Calculated properties

We ran r2SCAN on ZrTi3N2S2 (P3m1) and found that its phonon-limited basal-plane resistivity at 300 K is 20.59 μΩ cm, its c-axis electron-phonon resistivity at 300 K is 44.70 μΩ cm, its EPC constant λ is 0.467 and its electronic mean free path at T = 300 K is 5.249 nm.
When Hg₂S₂Te₃Zn₃ (R3m) (+3% shear strain between [1-100] and [11-20]) is calculated with HSE06, the elastic strain energy is 1.901 meV/atom and the stress in shear is 0.707 GPa.
When AlHfIrMg (F-43m) is calculated with PET-OMat-S (machine-learned potential), the v_L (polycrystal) is 4.676 km/s, the polycrystalline shear wave velocity is 2.437 km/s and the θ_D^el is 318.6 K.
When Au₅Rh₃Ti₄ (C2/m) is calculated with r²SCAN+rVV10, the average volume per atom is 15.6 Å3/atom.
We ran MS-PBEl on AgLaSb (I4₁md) and found that its N(E) within ~0.2 eV of E_F is 0.610 states/eV per atom.
When InMnSn (I4mm) is calculated with r2SCAN, the formation energy from the elements is 0.10 eV atom⁻¹.
We ran LDA+SOC on AgCd₂InS₂Se₂ (Fmm2) and found that its calculated direct gap E_g,dir is 0.221 eV.
We ran N12 on Se₂SnTe₂Zn₂ (P2) (at 6 GPa) and found that its average volume per atom is 25.1 Å3/atom.
We ran PBEsol on F₆FrOs (R-3m) (-2% biaxial strain in the (10-10) plane) (remark: without LO-TO splitting) and found that its highest optical phonon frequency at Γ is 665 cm⁻¹.
We ran MACE-MPA-0 (machine-learned potential) on Sr2Cu2NiO2Se2 (I4/mmm) (remark: doubtful: it relaxed to a cell whose proportions differ from the given one's by over 8%) and found that its lowest zone-center optical phonon frequency (negative if imaginary) is -126.5 cm⁻¹.
We ran PBEsol+SOC on ScFeO3 (Amm2) (on the lattice of TiFeO3) and found that its N(E) within ~0.2 eV of E_F is 0.488 states/eV per atom, its highest spin magnetic moment among all atomic sites is 3.308 μB and its largest absolute orbital contribution to an atom's magnetic moment is 0.067 μB. Experiment gives unstrained ScFeO3 (R3c) an ordered moment of 3.71 μB (for Fe, 5 K, neutron powder diffraction).
When C₃TaTi₅ (R3) is calculated with PET-MAD-S 1.6 (machine-learned potential), the bulk modulus is 157 GPa.